Simulation summary

compound  symmetry  case  experiment  functional  result
Mg2SeTe  Pmn2_1  -  -  SevenNet-0 (machine-learned potential)  shear modulus (Hill average) 13.64 GPa; Young's modulus (Hill average) 36.56 GPa; Poisson's ratio (Hill average) 0.340; longitudinal speed of sound in a polycrystal 4.018 km/s; transverse speed of sound in a polycrystal 1.980 km/s; elastic Debye temperature 212.0 K
ZnMgSe2  P3m1  -  -  LDA  shear modulus (Hill average) 18.01 GPa; Young's modulus (Hill average) 49.06 GPa; energy relative to the R-3m structure -42.41 meV/atom
GaSc5LaN7  Cm  -  -  PET-OMat-S+D3(BJ) (machine-learned potential)  shear modulus (Hill average) 94.62 GPa; Young's modulus (Hill average) 239.9 GPa; Poisson's ratio (Hill average) 0.268; longitudinal speed of sound in a polycrystal 7.566 km/s; transverse speed of sound in a polycrystal 4.262 km/s; elastic Debye temperature 614.9 K
Zr4Ni4GeSi3  Pm  -  -  MACE-MPA-0 (machine-learned potential)  shear modulus (Hill average) 81.29 GPa; Young's modulus (Hill average) 207.3 GPa
SnZrBa2O6  P4/mmm  -  -  SevenNet-l3i5+D3(BJ) (machine-learned potential)  shear modulus (Hill average) 93.07 GPa; Young's modulus (Hill average) 231.6 GPa; Poisson's ratio (Hill average) 0.244; longitudinal speed of sound in a polycrystal 6.494 km/s; transverse speed of sound in a polycrystal 3.778 km/s; elastic Debye temperature 508.4 K
Ti2ZrBaO7  Imma  -  -  rigid-ion Morse (force field)  shear modulus (Hill average) 89.97 GPa; Young's modulus (Hill average) 227.8 GPa; Poisson's ratio (Hill average) 0.266; longitudinal speed of sound in a polycrystal 7.355 km/s; transverse speed of sound in a polycrystal 4.154 km/s; elastic Debye temperature 590.7 K
GaYSi  P-62m  -  -  SevenNet-l3i5 (machine-learned potential)  shear modulus (Hill average) 9.42 GPa; Young's modulus (Hill average) 27.03 GPa; elastic constant C11 73.65 GPa; elastic constant C12 72.07 GPa; elastic constant C13 55.86 GPa; elastic constant C33 120.9 GPa
Mg4ZnSe5  I4/m  -  -  PBE  shear modulus (Hill average) 40.26 GPa; Young's modulus (Hill average) 99.49 GPa; elastic constant C11 113.9 GPa; elastic constant C12 37.26 GPa; elastic constant C13 36.98 GPa
SrLiMnAs2  I-4m2  -  -  PET-OMat-S (machine-learned potential)  shear modulus (Hill average) 24.72 GPa; Young's modulus (Hill average) 62.19 GPa; elastic constant C11 90.17 GPa; elastic constant C12 20.23 GPa; elastic constant C13 29.17 GPa; elastic constant C33 54.54 GPa
scandium mononitride (ScN)  F-43m  lattice fixed to that of InN  -  r²SCAN  shear modulus (Hill average) 50.65 GPa; Young's modulus (Hill average) 132.5 GPa; elastic constant C11 155.0 GPa; elastic constant C12 94.76 GPa; elastic constant C44 71.76 GPa
tetragonal hafnia  -  -  HfO2 (P21/c): shear modulus 109.2 GPa (powder, sonic resonance at room temperature); HfO2 (monoclinic, P21/c): Young's modulus 240 GPa (298 K)  SevenNet-l3i5 (machine-learned potential)  shear modulus (Hill average) 49.20 GPa; Young's modulus (Hill average) 134.9 GPa; elastic constant C11 355.0 GPa; elastic constant C12 228.6 GPa; elastic constant C13 53.39 GPa; elastic constant C33 264.3 GPa
NaCl-type zirconium monoboride  Fm-3m  lattice fixed to that of ZrC  -  PET-OMat-S (machine-learned potential)  shear modulus (Hill average) 75.06 GPa; Young's modulus (Hill average) 203.3 GPa; elastic constant C11 504.1 GPa; elastic constant C12 96.36 GPa; elastic constant C44 32.56 GPa; Poisson's ratio (Hill average) 0.354
Ru2WTi  P4/mmm  -  -  PET-MAD-S 1.6 (machine-learned potential)  shear modulus (Hill average) 91.14 GPa; Young's modulus (Hill average) 239.4 GPa; elastic constant C11 375.8 GPa; elastic constant C12 98.79 GPa; elastic constant C13 160.4 GPa; elastic constant C33 335.6 GPa
molybdenum monoarsenide (MoAs)  I4_1md  -  -  MACE-MPA-0 (machine-learned potential)  shear modulus (Hill average) 86.41 GPa; Young's modulus (Hill average) 221.7 GPa; elastic constant C11 310.8 GPa; elastic constant C12 171.2 GPa; elastic constant C13 105.0 GPa; elastic constant C33 206.8 GPa
zinc(II) selenide (ZnSe)  F-43m  lattice fixed to that of ZnS  unstrained ZnSe (F-43m): shear modulus 28.5 GPa (polycrystal), Young's modulus 69 GPa, C11 90.09 GPa (single crystal, 298 K); unstrained ZnSe (sphalerite, F-43m): C12 49 GPa (single crystal); unstrained ZnSe (zinc blende, F-43m): C44 39.2 GPa  PBE  shear modulus (Hill average) 24.62 GPa; Young's modulus (Hill average) 68.78 GPa; elastic constant C11 129.4 GPa; elastic constant C12 101.6 GPa; elastic constant C44 36.11 GPa
GdLuO3  P3m1  -  -  MACE-MPA-0 (machine-learned potential)  shear modulus (Hill average) 36.67 GPa; Young's modulus (Hill average) 101.8 GPa; elastic constant C11 251.4 GPa; elastic constant C12 154.4 GPa; elastic constant C13 101.6 GPa; elastic constant C33 187.1 GPa